DFT results

| Formula | Symmetry | Method | Volume [Å³/atom] | experimental value |
|---|---|---|---|---|
| GaAlAsN | Cm | PBEsol | 15.7 | - |
| SnMgO2 | P21/m | PBEsol | 15.9 | - |
| Hf4Zr2Ni3Pt3Ge6 | Pmm2 | PBEsol | 17.7 | - |
| MgZnF4 | Cmmm | LDA | 10.7 | - |
| Zn3HgCd4Te8 | C2 | Stillinger-Weber (force field) | 31.7 | - |
| orthorhombic tridymite (SiO2) | C2221 | MACE-MPA-0 (machine-learned potential) | 15.8 | volume 15.08 Å³/atom (diffraction) |
| Fe3NiAsP | Pmn21 | PBEsol | 11.3 | - |
| PdNiGeSi | Pmm2 | MACE-MPA-0 (machine-learned potential) | 13.8 | - |
| Ta5NbN6 | P-62m | PBEsol | 11.2 | - |
| BAl3Sb2As2 | Amm2 | PET-OMAD-S (machine-learned potential) | 23.1 | - |
| CaAgP | P-62m | PET-MAD-S 1.6 (machine-learned potential) | 20.0 | volume 19.93 Å³/atom (diffraction) |
| TiWTa2Ge4Si4 | C222 | PET-OMAD-S (machine-learned potential) | 14.7 | - |
| C | R-3m | rVV10 | 9.0 | C (Fd-3m): volume 5.67 Å³/atom (293 K, diffraction) |
| fcc Al | - | PBEsol | 16.1 | volume 16.60 Å³/atom (diffraction) |
| Mg6SiSnGe | Imm2 | PBEsol | 22.6 | - |
| BiSb7Te12 | R3m | PBE+D3(BJ) | 31.5 | - |
| LiMnAsO4 | I-4 | PET-OMat-S (machine-learned potential) | 14.2 | - |
| Be2TeSe | Cm | PBE | 20.0 | - |
| PtCu2 | P-3m1 | MACE-MPA-0 (machine-learned potential) | 13.5 | - |
| K2PtSi2 | P-3m1 | PBE | 38.3 | - |
| MgZnO2 | P4/mmm | MACE-MPA-0+D3(BJ) (machine-learned potential) | 9.7 | - |
| rock-salt MgS | - | MACE-MPA-0+D3(BJ) (machine-learned potential) | 17.0 | volume 17.61 Å³/atom (diffraction) |
| Bi4Se4I3Br | Pm | PET-OMAD-S (machine-learned potential) | 31.5 | - |
| Se | Pm-3m | PET-OMAD-S (machine-learned potential) | 21.6 | Se (P21/c): volume 30.13 Å³/atom (diffraction) |
| GaSn | I-4m2 | LDA | 22.0 | - |
| CaSb2 | Cmcm | MACE-MPA-0 (machine-learned potential) | 29.5 | - |
| YNbO4 | P2/c | r²SCAN | 12.2 | YNbO4 (C2/c): volume 12.36 Å³/atom (diffraction) |
| Mg4Zn4Te7Se | Pm | PBE | 31.2 | - |
| BiSbS2Te | P2/m | PBE+D3(BJ) | 27.1 | - |
| Pb2STe | C2/m | PET-OMAD-S (machine-learned potential) | 29.5 | - |
| Cs3SF | Pm-3m | PBE | 37.5 | - |
| Nb3Se2S4 | P1 | PBE+D3(BJ) | 19.4 | - |